{"formula": "VSe (vanadium monoselenide)", "sg": "Cmcm, #63", "xc": "DFT-PBEsol", "V/N [Å³ per atom]": 16.7, "experimental value": "VSe (P63/mmc): volume 16.59 Å³/atom (diffraction)"}
{"formula": "AlPS₄ (aluminum thiophosphate)", "sg": "I222, #23", "case": "(001) plane strained biaxially by +2.4%", "xc": "r²SCAN+D3(BJ)", "V/N [Å³ per atom]": 24.6, "experimental value": "unstrained AlPS4 (P222): volume 23.99 Å³/atom (diffraction)"}
{"formula": "ZrPtSe4", "sg": "P2/m", "case": "at 8 GPa", "xc": "r²SCAN+D3(BJ)", "remark": "doubtful", "density of states within about 0.2 eV of the Fermi energy [states/eV per atom]": 0.074}
{"formula": "TiSiC₂", "sg": "P3m1, #156", "xc": "DFT-PBEsol", "V/N [Å³ per atom]": 11.6}
{"formula": "Al3RhN", "sg": "Pm-3m", "xc": "DFT-PBE", "lowest zone-center optical phonon frequency (negative if imaginary) [cm^-1]": 83.81}
{"formula": "rutile tin dioxide", "case": "relaxed from the rutile structure", "xc": "DFT-PBEsol", "compression modulus [GPa]": 198, "experimental value": "bulk modulus 212.3 GPa (adiabatic)"}
{"formula": "AgZr", "sg": "Pm-3m, #221", "xc": "DFT (r2SCAN)", "calculated density [g/cm3]": 8.208, "⟨dNN⟩ [Å]": 2.969, "a-axis length [Å]": 3.428, "d_min(Ag–any atom) [Å]": 2.969}
{"formula": "TiO₂ (titanium dioxide)", "sg": "P6₄22, #181", "case": "-3% (0001) biaxial strain, out-of-plane dimension fixed", "xc": "Buckingham (force field)", "total energy per atom referenced to zero strain [meV per atom]": 18.21, "avg. in-plane stress (+ = tension) [GPa]": -4.677}
{"formula": "AlB₂N₃", "sg": "P-6m2, #187", "xc": "PBE+D3", "remark": "doubtful: it includes the strain energy of another functional's geometry", "formation energy per atom [eV/atom]": -0.53}
{"formula": "NaBiTi₂O₆ (sodium bismuth titanate)", "sg": "P4/mmm, #123", "xc": "SevenNet-l3i5 (machine-learned potential)", "V/N [Å³ per atom]": 11.9}
{"formula": "Zn2SSe", "sg": "P3m1", "case": "-0.5% biaxial strain in the (0001) plane", "xc": "DFT-PBE", "conduction-band effective mass [m_e]": 0.14}
{"formula": "BiPb₁₁", "sg": "Pmm2, #25", "case": "-0.8% axial strain in the [001] direction", "xc": "optB88-vdW", "remark": "doubtful: the k-mesh, or the interpolation on it, may be too coarse", "total energy per atom referenced to zero strain [meV per atom]": 0.268, "σ (uniaxial, tension positive) [GPa]": -0.392}